First-principles data

hybrid DFT (HSE06) run on Sc4RuIr (space group I422), at 4 GPa finished: average DOS within approximately ±0.2 eV of the Fermi level = 0.648 states/eV per atom, Voigt–Reuss–Hill shear modulus = 33.25 GPa, Young's modulus E in the Hill approximation = 91.47 GPa, C11 = 190.2 GPa, C12 = 116.8 GPa, C13 = 61.86 GPa
DFT (r2SCAN) run on Ca3Ag4In2 (space group C2/m), uniaxial [100] strain of +2.4%, laterally clamped finished: average DOS within approximately ±0.2 eV of the Fermi level = 0.540 states/eV per atom, elastic strain energy = 2.829 meV/atom, σ_uniaxial (tensile > 0) = 1.481 GPa
DFT (r2SCAN) run on CoNi3Si4 (space group R3), (11-20) in-plane biaxial strain of +3%, no out-of-plane cell relaxation finished: average DOS within approximately ±0.2 eV of the Fermi level = 0.292 states/eV per atom, elastic strain energy = 27.80 meV/atom, mean in-plane stress (negative in compression) = 12.50 GPa
DFT (LDA) run on bcc W, -1.5% [110] uniaxial strain finished: average DOS within approximately ±0.2 eV of the Fermi level = 0.465 states/eV per atom, ⟨vF⟩ = 8.353 10⁵ m/s, elastic strain energy = 4.470 meV/atom, σ_uniaxial (tensile > 0) = -6.020 GPa
rev-vdW-DF2 run on Zr2S (space group P6_3/mmc) finished: average DOS within approximately ±0.2 eV of the Fermi level = 0.436 states/eV per atom
OFR2 run on TlGeP (space group P3m1) finished: average DOS within approximately ±0.2 eV of the Fermi level = 0.037 states/eV per atom
DFT-PBEsol run on ordered ZrIrIn0.5Al0.5 (space group P-6m2) finished: average DOS within approximately ±0.2 eV of the Fermi level = 0.552 states/eV per atom
DFT-PBEsol run on SrMg5Ge2O (space group Cm), lattice fixed to that of SrMg5Sn2O finished: average DOS within approximately ±0.2 eV of the Fermi level = 0.325 states/eV per atom
DFT-PBEsol run on YbNi2As2 (space group I4/mmm), +1% biaxial strain in the (100) plane (remark: doubtful: the average over energy may be far from the value at the Fermi level itself, and can even change the other way) finished: average DOS within approximately ±0.2 eV of the Fermi level = 0.972 states/eV per atom
MS-B86bl run on Ti4O5 (space group I4/m), (100) in-plane biaxial strain of +2%, no out-of-plane cell relaxation finished: average DOS within approximately ±0.2 eV of the Fermi level = 0.460 states/eV per atom, elastic strain energy = 11.01 meV/atom, mean in-plane stress (negative in compression) = 8.935 GPa
DFT (r2SCAN) run on IrNi5 (space group Cmmm) finished: average DOS within approximately ±0.2 eV of the Fermi level = 1.174 states/eV per atom, spin polarization near the Fermi level = -67.15 %, maximum local spin moment = 0.792 μB
DFT-PBEsol run on BaZnIn (space group C2/m) finished: average DOS within approximately ±0.2 eV of the Fermi level = 0.775 states/eV per atom
r²SCAN+rVV10 run on FeCo4Pt (space group P6/mmm) (remark: doubtful: the average over energy may be far from the value at the Fermi level itself, and can even change the other way) finished: average DOS within approximately ±0.2 eV of the Fermi level = 0.695 states/eV per atom
v2-sregTM run on L12 Fe3Pt, uniaxial [110] strain of +4.5%, laterally clamped (remark: doubtful: the cells may differ in a second way, such as a distortion that only some of them made, so their differences needn't come from the stated change) finished: average DOS within approximately ±0.2 eV of the Fermi level = 0.953 states/eV per atom
r²SCAN+rVV10 run on SnZrSe4 (space group C2/m) finished: average DOS within approximately ±0.2 eV of the Fermi level = 0.189 states/eV per atom
DFT-PBEsol run on ordered CdS0.25Se0.5Te0.25 (space group P4/mmm) finished: average DOS within approximately ±0.2 eV of the Fermi level = 0.209 states/eV per atom
DFT (LDA) run on PtPd2Al (space group P4/mmm) finished: average DOS within approximately ±0.2 eV of the Fermi level = 0.769 states/eV per atom, ⟨vF⟩ = 3.737 10⁵ m/s
DFT-PBEsol run on Ti3InO (space group Cmcm), 9 GPa finished: average DOS within approximately ±0.2 eV of the Fermi level = 0.561 states/eV per atom
DFT-PBEsol run on Ca5Al4Sn (space group P4/mmm) finished: average DOS within approximately ±0.2 eV of the Fermi level = 0.451 states/eV per atom
r²SCAN+rVV10 run on Pb2Se3 (space group R-3c) (remark: doubtful: the cell's symmetry or starting geometry may have kept it from a lower structure) finished: average DOS within approximately ±0.2 eV of the Fermi level = 0.837 states/eV per atom
DFT-PBEsol run on Sr4Au3Sb (space group I4/mmm), under biaxial strain of -2% in the (001) plane finished: average DOS within approximately ±0.2 eV of the Fermi level = 0.537 states/eV per atom, elastic strain energy = 5.283 meV/atom, mean in-plane stress (negative in compression) = -1.534 GPa
PBEsol+SOC run on B20 MnGe, up-up-down-down magnetic structure finished: average DOS within approximately ±0.2 eV of the Fermi level = 1.119 states/eV per atom, maximum local spin moment = 1.141 μB, magnitude of the largest atomic orbital magnetic moment = 0.019 μB, energy difference ΔE with respect to the FM-initialised solution = 73.67 meV per Mn atom [experimental value: MnGe (P213): ordered moment 1.81 μB (for Mn, in a model of a helix of constant moment, at 1.8 K, by neutron diffraction, on a powder)]
DFT-PBEsol run on FeIrAs (space group P-62m) finished: average DOS within approximately ±0.2 eV of the Fermi level = 0.529 states/eV per atom, spin polarization near the Fermi level = -57.62 %, maximum local spin moment = 2.296 μB, magnetocrystalline anisotropy energy (positive for an easy axis) = 0.015 meV/atom, magnetocrystalline anisotropy constant K (K > 0 for an easy axis) = 0.172 MJ/m³, orbital moment of the most magnetic element = 0.017 μB
DFT (r2SCAN) run on Ti3Mo4 (space group I4/mmm), 2.5 GPa finished: average DOS within approximately ±0.2 eV of the Fermi level = 0.989 states/eV per atom